First-principles data

| crystal | symmetry | system | method | remark | result | lab value |
|---|---|---|---|---|---|---|
| rock-salt ZrN | - | - | AM05 | - | mean atomic volume 12 Å³/atom | volume = 11.99 Å³/atom (diffraction) |
| NaCdVF6 | P-31c | - | PBE+U | - | unit-cell parameter a 5.555 Å; c 9.425 Å | - |
| ordered LuGa<sub>0.5</sub>Al<sub>0.5</sub>O<sub>3</sub> | Cm | - | SevenNet-0 (machine-learned potential) | - | E<sub>form</sub> -3.0 eV/atom | - |
| ZnSiO3 | R32 | +1.2% uniaxial strain along [0001] | GGA-PBE | - | mean lateral strain ε<sub>lat</sub> -0.218 % | - |
| NbMoTe<sub>4</sub> | P-6m2 | - | rVV10 | - | mean atomic volume 27 Å³/atom | - |
| Nb<sub>4</sub>Pd<sub>3</sub>P<sub>8</sub> | P-4m2 | at 3 GPa | GGA-PBE | - | mean atomic volume 15 Å³/atom | - |
| FeSi-type AuBe | - | - | PET-OMat-S (machine-learned potential) | - | B<sub>0</sub> 144 GPa | - |
| ordered Cd<sub>0.5</sub>Zn<sub>0.5</sub>S | P3m1 | -3% biaxial strain in the (0001) plane | PET-OMat-S (machine-learned potential) | - | strain energy per atom 14.31 meV per atom; mean in-plane stress σ<sub>∥</sub> (positive = tensile) -3.415 GPa | - |
| CeIrSi<sub>3</sub> | I4mm | - | GGA-PBE | - | E<sub>form</sub> -0.8 eV/atom | - |
| BaSnP2O8 | C2/m | -1.5% uniaxial strain along [010] | GGA-PBE | - | unit-cell parameter a 8.422 Å; cell parameter along the b axis 5.225 Å; c 8.039 Å; density 4.197 g/cm^3; mean distance to the closest neighbouring atom 1.691 Å; shortest Sn nearest-neighbour distance 2.032 Å | BaSnP2O8 (C2/m): a = 8.214, b = 5.246, c = 7.894 Å (single crystal, single-crystal X-ray diffraction, on the paper's own axes); unstrained BaSnP2O8 (C2/m): density = 4.369 g/cm³ (single crystal, 298 K, X-ray density, single-crystal X-ray diffraction) |
| příbramite (CuSbSe<sub>2</sub>) | - | -1.2% biaxial strain in the (010) plane | GGA-PBE | - | strain energy per atom 1.714 meV per atom; mean in-plane stress σ<sub>∥</sub> (positive = tensile) -0.899 GPa | - |
| Y<sub>2</sub>HfTiO<sub>7</sub> | C2/m | C2/m order with 100% unlike pairs | GGA-PBE | - | hole effective mass (harmonic mean over directions) 1.562 m_e; largest normal-mode wavenumber at the simulation cell's Brillouin-zone center 837.2 1/cm; relative energy vs. Cm ordering 0.241 meV per atom | - |
| Mo2IrCu | Pmm2 | at 4 GPa | PET-OMAD-S (machine-learned potential) | - | mean atomic volume 14 Å³/atom | - |
| K2PtSeS | Pmmm | -0.8% biaxial strain in the (001) plane | PET-OMat-S (machine-learned potential) | - | mean atomic volume 26 Å³/atom | - |
| ordered InTe<sub>0.5</sub>S<sub>0.5</sub> | R-3m | at 4 GPa | GGA-PBEsol | - | calculated band gap E<sub>g</sub> 0.0 eV | - |
| Au<sub>3</sub>Sn | P-6m2 | - | PET-OMAD-S (machine-learned potential) | doubtful: it relaxed to a cell whose proportions differ from the given one's by over 8% | mean atomic volume 19 Å³/atom | - |
| TlSe | I4/mcm | - | LDA | without LO-TO splitting | highest Γ-point phonon frequency 196 1/cm | - |
| MnFeNi<sub>6</sub> | P4/mmm | +1.2% biaxial strain in the (110) plane | MEAM (force field) | - | mean atomic volume 11 Å³/atom | - |
| K<sub>3</sub>As<sub>5</sub>O<sub>9</sub> | P31m | - | HSE06@PBE | - | calculated lowest direct bandgap 4.146 eV | - |
| dhcp Al | P6<sub>3</sub>/mmc | - | MACE-MPA-0 (machine-learned potential) | without LO-TO splitting | highest Γ-point phonon frequency 245 1/cm | - |
| RuRe<sub>4</sub> | I4/mmm | at 3 GPa | GGA-PBE | - | unit-cell parameter a 2.743 Å; c 19.45 Å; density 19.21 g/cm^3; mean distance to the closest neighbouring atom 2.727 Å; mean distance between the rhenium site and the 12 closest atoms 2.749 Å | - |
| Sb2SeTe2 | - | sheet, -1% biaxial strain in its plane | HSE06@PBE | doubtful | CBM depth below vacuum 4.4 eV | - |
| AuCu3-type ScIn<sub>3</sub> | - | on the lattice of YIn3 | GGA-PBEsol | doubtful | average electron speed at the Fermi level 5.813 10⁵ m/s | - |
| AgCo7O8 | R-3m | - | PET-OMat-S (machine-learned potential) | doubtful: it relaxed to a cell whose proportions differ from the given one's by over 8% | lowest zone-center optical phonon frequency (negative if imaginary) 99.09 1/cm | - |